BEEF-vdW gives Y2Si3Ge (C222_1) a volume of 19.9 Å³ per atom.

SOGGA predicts that In3GaS3Se3 (R3) has a volume of 22.4 Å³ per atom.

MS0 gives MgCO3 (P321) (under uniaxial strain of +1% in the [0001] direction) a volume of 9.5 Å³ per atom. In the lab, unstrained MgCO3 (R-3c) shows a volume of 9.29 Å³/atom (diffraction).

DFT-r2SCAN predicts that Rb4PdPtH4 (Cmmm) has a volume of 23.4 Å³ per atom.

DFT-PBEsol predicts that CuAlF4 (I-4) has a volume of 20.7 Å³ per atom.

rSCAN gives Ta3Cr (P4/mmm) (remark: doubtful: a missing or small moment may come from starting with too little spin, or none) a volume of 16.4 Å³ per atom.

DFT-r2SCAN gives B2 FeSi (at a pressure of 6 GPa) a volume of 9.9 Å³ per atom.

PET-OMat-S (machine-learned potential) predicts that Pb3MoO6 (R-3) has a volume of 17.0 Å³ per atom.

DFT-HSE06 predicts that BaY2O2 (I4/mmm) has a volume of 29.0 Å³ per atom.

PET-OMat-S (machine-learned potential) predicts that Cs2AgRhCl6 (Fm-3m) has a volume of 27.5 Å³ per atom.

MACE-MPA-0 (machine-learned potential) predicts that CsBeAs (P-6m2) has a volume of 27.0 Å³ per atom.

EAM (force field) gives W2NiAl3 (R-3m) (remark: doubtful: it relaxed to a cell whose proportions differ from the given one's by over 8%) a volume of 15.3 Å³ per atom.

PET-OMAD-S+D3(BJ) (machine-learned potential) gives Cd3STe2 (Imm2) (ε_biax = -2% in the (001) plane) a volume of 29.3 Å³ per atom.

DFT-PBEsol gives Ga2B4As3N3 (P3m1) a volume of 11.1 Å³ per atom.

r2SCAN+SOC gives PdAuZn (I4mm) a volume of 15.1 Å³ per atom.

SevenNet-0 (machine-learned potential) predicts that Cd4SeTe3 (P4/mmm) has a volume of 27.8 Å³ per atom.

DFT-r2SCAN gives Fr2KYI6 (Fm-3m) a volume of 51.2 Å³ per atom.

GFN1-xTB (tight binding) predicts that Mo4S7Te (R3m) has a volume of 18.7 Å³ per atom.

DFT-HSE06 gives WRhPt (Imm2) a volume of 14.6 Å³ per atom.

DFT-r2SCAN predicts that RbSbO2 (C2/c) has a volume of 21.0 Å³ per atom.

DFT-PBEsol gives Ti4PdPt3Ge4 (P-43m) a volume of 17.2 Å³ per atom.

MS1 predicts that ScAl5N6 (P-4m2) (ε_biax = -0.8% in the (110) plane) has a volume of 11.1 Å³ per atom.

DFT-PBEsol gives LiTi2C (Cm) a volume of 14.9 Å³ per atom.

HISS gives TaW3 (Cmcm) a volume of 16.1 Å³ per atom.